First-principles data

[DFT-PBEsol] Li2PtGa (F-43m): bulk modulus = 93 GPa
[DFT-PBEsol] WVZrC2 (R3m, rhombohedral): single-crystal elastic constant C33 = 455.8 GPa, single-crystal elastic constant C44 = 126.3 GPa, polarization-averaged intraband plasma energy = 4.173 eV, free-carrier plasma energy in the ab plane = 4.181 eV, free-carrier plasma energy in the c direction = 4.157 eV, mean ρ_0 × λ over crystal directions = 15.02 10⁻¹⁶ Ω m²
[DFT-PBE] β-tin (I4_1/amd, tetragonal), at p = 2 GPa: volume per atom = 27 A^3/atom; vs experiment: Sn (I41/amd) at ambient pressure: volume = 27.06 Å³/atom (298 K, diffraction)
[PET-OMAD-S (machine-learned potential)] InAlSb2 (P-4m2, tetragonal): bulk modulus = 46 GPa
[DFT-PBEsol] Mg3N (P6_322, hexagonal): volume per atom = 16 A^3/atom
[PET-MAD-S 1.6 (machine-learned potential)] B1 lead selenide, -0.5% (111) biaxial strain: volume per atom = 29 A^3/atom; vs experiment: unstrained PbSe (Fm-3m): volume = 28.71 Å³/atom (diffraction)
[GFN1-xTB (tight binding)] CuAu-type GaInP2, +2% (001) biaxial strain: volume per atom = 24 A^3/atom
[optB88-vdW] HfSiC2 (P3m1, trigonal): harmonic mean of the directional hole effective masses = 0.882 m_e
[DFT-PBEsol] TaNbGe2 (P-6m2): lowest zone-centre optic mode frequency (negative when imaginary) = 55.64 cm^-1
[PET-OMAD-S (machine-learned potential)] wurtzite BeO (P63mc), at 12 GPa: single-crystal elastic constant C44 = 129.1 GPa, Poisson's ratio from the Hill-averaged bulk and shear moduli = 0.253, polycrystalline P-wave velocity = 12.12 km/s, transverse sound velocity v_t of the polycrystalline aggregate = 6.965 km/s, Debye temperature from elastic constants = 1232 K; vs experiment: BeO (P63mc) at ambient pressure: longitudinal speed of sound = 11.44 km/s (ceramic, 99.9% pure, 0.6% porosity); BeO (bromellite, P63mc) at ambient pressure: C44 = 148 GPa; BeO (hexagonal, P63mc) at ambient pressure: Poisson's ratio = 0.26 (ceramic, 99.5% pure), Debye temperature = 1260 K; BeO (wurtzite, P63mc) at ambient pressure: transverse speed of sound = 7.279 km/s (298 K, Hill average of single-crystal elastic constants, ultrasonic pulse)
[LAK] Cr (Im-3m): calculated E_gap = 0.0 eV; vs experiment: band gap = 0 eV (a metal, no gap)
[HSE06@PBE] YTlS2 (R-3m, rhombohedral): calculated E_gap = 2.2 eV
[AM05] molybdenum (Im-3m, cubic): volume per atom = 15 A^3/atom; vs experiment: volume = 15.57 Å³/atom (diffraction)
[PW91] half-Heusler zirconium nickel tin (F-43m, cubic): calculated minimum vertical band gap = 0.904 eV; vs experiment: smallest direct gap = 1.0 eV (half-Heusler, single crystal, optical reflectivity with Kramers-Kronig analysis)
[DFT-PBEsol] cesium silver bismuth bromide (Fm-3m, cubic), at p = 3 GPa: lowest zone-centre optic mode frequency (negative when imaginary) = -28.02 cm^-1
[DFT (LDA)] pyrite-type platinum dibismuthide: calculated E_gap = 0.0 eV; vs experiment: band gap = 0 eV (β, a metal, no gap)
[DFT-PBE] hafnium nitride (P6_3/mmc, hexagonal) (remark: doubtful): mean Fermi speed = 4.991 10⁵ m/s
[DFT-PBEsol] Al2PAs (P3m1, trigonal), +3.6% (0001) biaxial strain: volume per atom = 23 A^3/atom
[SevenNet-0 (machine-learned potential)] Nb2W3 (I4/mmm, tetragonal): single-crystal elastic constant C11 = 284.4 GPa, single-crystal elastic constant C12 = 234.8 GPa, single-crystal elastic constant C13 = 211.9 GPa, single-crystal elastic constant C33 = 293.4 GPa, single-crystal elastic constant C44 = -16.36 GPa
[PET-OMat-S (machine-learned potential)] fluorite-type strontium chloride, +3% (001) biaxial strain: strain energy E_s = 11.66 meV atom⁻¹, ⟨σ_∥⟩ (tension positive) = 2.027 GPa
[DFT-PBEsol] rhombohedral KNbO3 (R3m), +0.5% uniaxial strain along [0001]: lowest zone-centre optic mode frequency (negative when imaginary) = 178.0 cm^-1, directionally averaged lattice thermal conductivity κ_L at 300 K = 8.119 W/mK, lattice thermal conductivity κ_⊥ (normal to c) at 300 K = 8.287 W/mK, lattice contribution to the c-axis thermal conductivity at 300 K = 7.783 W/mK, average lattice thermal conductivity of the isotopically pure crystal at 300 K = 8.166 W/mK; vs experiment: unstrained KNbO3 (orthorhombic, Amm2): thermal conductivity = 4 W/(m K)
[DFT-PBEsol] hcp magnesium, at p = 1 GPa (remark: without LO-TO splitting): highest optical phonon frequency at Γ = 263 cm^-1; vs experiment: Mg (hcp, P63/mmc) at ambient pressure: highest zone-centre phonon = 241 cm⁻¹ (290 K, Γ3+ mode, from force-constant fit to measured phonon data)
[optB88-vdW] cubic BaCl2 (Fm-3m): electron effective mass = 0.32 m_e
[PET-OMat-S (machine-learned potential)] zinc-blende SiGe (F-43m), -2.4% biaxial strain in the (001) plane, other dimensions held: lowest zone-centre optic mode frequency (negative when imaginary) = 417.1 cm^-1